GGA-PBEsol run on MgZnTe2 in P-4m2, biaxial ε_∥ = -3%, (001) plane finished: cell volume per atom = 29.7 Å^3/atom
GGA-PBEsol run on HfPtSi in F-43m, biaxial ε_∥ = +0.75%, (111) plane finished: cell volume per atom = 18.6 Å^3/atom [measured: unstrained HfPtSi (Pnma): volume 15.91 Å³/atom (diffraction)]